Formula & Symmetry & System & Theory & Result & experiment \\
\hline
C4H9PO4Se & Pc & - & DD-r2SCANH & computed E$_g$ (direct) 7.119 eV & - \\
scheelite-type PbWO4 & I41/a & -0.5% uniaxial strain along [001] & DFT-PBEsol & computed E$_g$ (direct) 3.182 eV & unstrained PbWO4 (I41/a): optical gap = 4.3 eV (exciton peak from polarized reflectivity) \\
SnNa$_2$BrI$_3$ & I4mm & pressurized to 3 GPa & DFT-HSE06 & computed E$_g$ (direct) 0.706 eV; hole conductivity effective mass (directional harmonic mean) 0.067 m₀ & - \\
ZnAl2Te4 & P-42m & - & DFT-r2SCAN & computed E$_g$ (direct) 2.009 eV & - \\
Y$_2$NOCl & P3m1 & - & DFT-HSE06 & computed E$_g$ (direct) 4.133 eV & - \\
tungsten bronze Nb$_5$LaK$_2$O$_{15}$ & - & (001) plane strained biaxially by -3.6% & BEEF-vdW & computed E$_g$ (direct) 2.273 eV & - \\
zinc sulfide & R3m & at the lattice parameters of ZnSe & DFT-HSE06 & computed E$_g$ (direct) 2.623 eV & unstrained ZnS (sphalerite, F-43m): band gap = 3.6 eV (at Γ) \\
delta-vanadyl phosphate & - & uniaxially strained by +2% along [001] & PBEsol+U & computed E$_g$ (direct) 2.191 eV & - \\
Al$_3$In$_2$As$_4$Sb & Imm2 & - & DFT-HSE06 & computed E$_g$ (direct) 1.454 eV & - \\
TlAg2AuS2 & C2/c & - & DFT-PBEsol & computed E$_g$ (direct) 1.014 eV & - \\
Bi$_2$Ge$_3$O$_9$ & P6$_3$/m & (11-20) plane strained biaxially by -3.6% & HSE06+D3(BJ) & computed E$_g$ (direct) 4.449 eV & - \\
rhombohedral lanthanum gallate & R-3c & - & r2SCANh & computed E$_g$ (direct) 5.490 eV & LaGaO3 (Pnma): band gap = 4.4 eV \\